First-principles data

formula & space group & system & method & remark & theoretical bandgap [eV] & experiment \\
\hline
Ca2RuGaN & P4/mmm & - & PBEsol & - & 0.0 & - \\
TiNiSi4 & P4/mmm, no. 123 & +0.8% (100) biaxial strain & LDA & - & 0.0 & - \\
MgCu2Se2 & P-3m1, no. 164 & - & evGW0@PBEsol & - & 1.0 & - \\
Rh2AuGe & P4/mmm & - & PBEsol+DMFT & - & 0.0 & - \\
ZrCo2Si2 & I4/mmm & - & LDA & - & 0.0 & - \\
AgCuAl4 & P4/mmm, no. 123 & fixed AgCuGa4 cell & HSE06 & - & 0.0 & - \\
MgHg2Te3 & Cm & - & HSE06 & - & 1.0 & - \\
Cs2RbCl3 & P-3m1, no. 164 & - & WC & - & 4.9 & - \\
Sn3SiGe4 & Pmm2 & at 6 GPa & rMS-RPBEl & - & 0.0 & - \\
AuPd2Sn & I-4m2, no. 119 & fixed AuAg2Sn cell & mBEEF & - & 0.0 & - \\
ZrPd4Pt4 & Cm, no. 8 & - & HSE06 & - & 0.0 & - \\
NaLiSe & R-3m & - & LDA & - & 2.6 & - \\
Ga3Al2AsBi4 & Imm2 & - & HSE06 & - & 0.0 & - \\
AuPbAs & P3m1, no. 156 & fixed AuSnAs cell & r²SCAN & - & 0.0 & - \\
Ca4Cu4As2BiSb & Imm2, no. 44 & - & HSEsol & doubtful & 0.2 & - \\
AuAlS2 & P2/c & +1.5% uniaxial strain along [001] & N12 & - & 0.9 & - \\
Li2AlBS4 & I-4, no. 82 & - & HSE06 & - & 4.1 & - \\
Y2LuAlO & P4/mmm, no. 123 & - & HSE06 & - & 0.0 & - \\
ScNbS4 & P2/c, no. 13 & - & HLE17 & - & 0.5 & - \\
NbCoSi & P4/nmm, no. 129 & - & TPSS & - & 0.0 & - \\
MgB2GeO6 & R-3, no. 148 & - & TASK & - & 6.3 & - \\
BiScS3 & P21/m & on the lattice of BiInS3 & mTASK & - & 2.8 & - \\
MnP-type WP & - & -2% (010) biaxial strain & r²SCAN & - & 0.0 & unstrained WP (Pnma): band gap = 0 eV (a metal, no gap) \\
Si2CGe & P-4m2, no. 115 & -1.5% [100] uniaxial strain, lateral dimensions fixed & optB88-vdW & - & 0.0 & - \\
KHS & I4/m & - & HSE06 & - & 4.4 & - \\
In4SnO8 & C2/m, no. 12 & -0.8% uniaxial strain parallel to [001] & HSE06 & - & 2.7 & - \\
Mn2OsSi & F-43m, no. 216 & - & OFR2 & not the ground state & 0.0 & - \\
Y2Pt2Au & Immm & - & HSE06 & - & 0.0 & - \\
Ga2AlB3N2P4 & Cm & +1.5% biaxial strain in the (001) plane & HSE06 & - & 1.1 & - \\
GeSb2Se4 & R-3m & -0.75% uniaxial strain along [0001] & PBE0 & - & 0.9 & - \\
Ca4Bi6O13 & Amm2, no. 38 & - & r²SCAN & - & 2.3 & band gap = 2.82 eV (powder, diffuse reflectance) \\
Ba2ZnH6 & P-3m1, no. 164 & +1.2% (0001) biaxial strain & DSH & - & 3.2 & - \\